Computed values

EAM (force field) gives Ta3Pd2 (space group I4/mmm) (remark: without LO-TO splitting) a highest zone-center phonon of 160 cm⁻¹.
r2SCAN+D3(BJ) predicts that Hf2SnPtSe8 (space group P2/m) (remark: without LO-TO splitting) has a highest zone-center phonon of 246 cm⁻¹.
PET-OMat-S (machine-learned potential) gives PbZn₄S₃Se₂ (space group C2/m, no. 12) (remark: without LO-TO splitting) a highest zone-center phonon of 289 cm⁻¹.
r2SCAN predicts that Ge₄SSeTe₂ (space group R3̄m, no. 166) (remark: without LO-TO splitting) has a highest zone-center phonon of 208 cm⁻¹.
PBEsol gives Mg₂WRh₃ (space group P4/mmm, no. 123) (remark: without LO-TO splitting) a highest zone-center phonon of 306 cm⁻¹.
PET-OMAD-S (machine-learned potential) gives Mg2LaZn4 (space group I4/mmm) (remark: without LO-TO splitting) a highest zone-center phonon of 358 cm⁻¹.
r2SCAN+rVV10 predicts that Cd₃Sb₂S₄Te₂ (space group R3̄m, no. 166) (lattice parameters set to Ca₃Sb₂S₄Te₂ values) (remark: without LO-TO splitting) has a highest zone-center phonon of 248 cm⁻¹.
HSE06 predicts that Ir₂CoNi (space group C2/m, no. 12) (remark: without LO-TO splitting) has a highest zone-center phonon of 261 cm⁻¹.
PBEsol predicts that PbSnSSe (space group R3̄m, no. 166) (remark: without LO-TO splitting) has a highest zone-center phonon of 224 cm⁻¹.
Experiment gives unstrained CuInS2 (I-42d) a highest zone-centre phonon of 328 cm⁻¹ (infrared spectroscopy). r2SCAN predicts that roquesite (CuInS₂) (+1.5% (001) biaxial strain) (remark: without LO-TO splitting) has a highest zone-center phonon of 313 cm⁻¹.
PBEsol gives Lu₂PtAg (space group P4/mmm, no. 123) (remark: without LO-TO splitting) a highest zone-center phonon of 135 cm⁻¹.
PBEsol gives Sr₂RuH₆ (space group Fm3̄m, no. 225) (+1% (001) biaxial strain) (remark: without LO-TO splitting) a highest zone-center phonon of 1771 cm⁻¹.
PBEsol predicts that NbCo₅ (space group Cmmm, no. 65) (remark: without LO-TO splitting) has a highest zone-center phonon of 280 cm⁻¹.
PBEsol predicts that Cs₄Br₃I (space group Cmmm, no. 65) (lattice parameters set to Fr₄Br₃I values) (remark: without LO-TO splitting) has a highest zone-center phonon of 72 cm⁻¹.
r2SCAN predicts that CaLa₂Se₄ (space group Fd3̄m, no. 227) (lattice parameters set to SrLa₂Se₄ values) (remark: without LO-TO splitting) has a highest zone-center phonon of 174 cm⁻¹.
SevenNet-l3i5 (machine-learned potential) predicts that CaZnHgF₆ (space group Imm2, no. 44) (remark: without LO-TO splitting) has a highest zone-center phonon of 382 cm⁻¹.
rVV10 gives SnCdSe₂ (space group P6₃mc, no. 186) (lattice parameters set to SnZnSe₂ values) (remark: without LO-TO splitting) a highest zone-center phonon of 234 cm⁻¹.
MACE-MPA-0 (machine-learned potential) gives Ti₃Cu (space group Pm3̄n, no. 223) (lattice parameters set to Ti₃Au values) (remark: without LO-TO splitting) a highest zone-center phonon of 255 cm⁻¹.
r2SCAN gives BaSrSe₂O₆ (space group R3̄, no. 148) (+1.5% [11̄00] uniaxial strain) (remark: without LO-TO splitting) a highest zone-center phonon of 792 cm⁻¹.
PET-OMat-S (machine-learned potential) predicts that Hg₂CdSeTe₂ (space group Cm, no. 8) (remark: without LO-TO splitting) has a highest zone-center phonon of 162 cm⁻¹.
PBEsol predicts that AgNaCu2Se2 (space group P-3m1) (remark: without LO-TO splitting) has a highest zone-center phonon of 187 cm⁻¹.
Measurements on GaAs (P63mc) find a highest zone-centre phonon of 267 cm⁻¹ (nanostructure, Raman scattering at room temperature). GFN1-xTB (tight binding) gives WZ GaAs (remark: without LO-TO splitting) a highest zone-center phonon of 216 cm⁻¹.
r2SCAN gives CuPt-ordered InAlP2 (space group R3m) (-3% biaxial strain in the (0001) plane, other dimensions held) (remark: without LO-TO splitting) a highest zone-center phonon of 449 cm⁻¹.
PBEsol gives CsI2 (space group C2/m) (+6.75% shear strain between [010] and [100]) (remark: without LO-TO splitting) a highest zone-center phonon of 160 cm⁻¹.
SevenNet-l3i5 (machine-learned potential) gives Cu2SiSe3 (space group Imm2) (remark: without LO-TO splitting) a highest zone-center phonon of 403 cm⁻¹.
PET-OMat-S (machine-learned potential) gives KHI2 (space group I4/mcm) (-1.5% biaxial strain in the (001) plane) (remark: without LO-TO splitting) a highest zone-center phonon of 788 cm⁻¹.
HISS gives stannite Cu2ZnGeS4 (space group I-42m) (+2.4% uniaxial strain along [001], other dimensions held) (remark: without LO-TO splitting) a highest zone-center phonon of 398 cm⁻¹.
EAM (force field) predicts that NiAlCu₂ (space group I4̄m2, no. 119) (remark: without LO-TO splitting) has a highest zone-center phonon of 303 cm⁻¹.
PET-OMat-S (machine-learned potential) predicts that TiMo4 (space group R-3m) (on the lattice of CrMo4) (remark: without LO-TO splitting) has a highest zone-center phonon of 293 cm⁻¹.
r2SCAN predicts that Ag₁₀InSn (space group C2/m, no. 12) (-1.5% (001) biaxial strain) (remark: without LO-TO splitting) has a highest zone-center phonon of 161 cm⁻¹.
HSE06 predicts that InAl₃P₂Sb₂ (space group Cm, no. 8) (+1% (001) biaxial strain) (remark: without LO-TO splitting) has a highest zone-center phonon of 421 cm⁻¹.
PET-OMat-S+D3(BJ) (machine-learned potential) gives half-Heusler LiZnN (+1% axial strain along [111] at fixed cross-section) (remark: without LO-TO splitting) a highest zone-center phonon of 480 cm⁻¹.